DFT results

According to DFT (r2SCAN), orthorhombic FeCrO4 (space group Cmcm) has a density of 4.05 g/cm3 and a cohesive energy E_c of 5.02 eV per atom. At the DFT (r2SCAN) level, cubic Gd3InN (space group Pm-3m) shows a shear elastic modulus of 60 GPa and a Young's modulus (Y) of 146 GPa. According to r2SCAN linear response, orthorhombic Ba2Fe2O5 (space group Pmma) (transition: Néel) has a θ_CW (linear response) of -1121 K, a magnon bandwidth from linear-response theory of 150 meV and a spin-wave velocity (linear response) of 45.5 km/s. According to DFT (r2SCAN), trigonal Be3ZrS4 (space group P3m1) has a bulk modulus K of 104 GPa. At the DFT (r2SCAN) level, orthorhombic MnBeB (space group Cmcm) shows a net magnetic moment μ of 0.0 μ_B/atom. At the DFT-PBE level, hexagonal Mg2Co3Cu (space group P63/mmc) shows a calculated E_gap of 0.0 eV. At the DFT (r2SCAN) level, Sr12Ni2Sn3 (space group I4/mmm) shows a cell volume per atom of 37 Å3/atom. Measurements on BiSI (Pnma) find a volume of 29.62 Å³/atom (diffraction). At the r2SCAN+rVV10 level, BiSI (space group I41md) shows a cell volume per atom of 34 Å3/atom.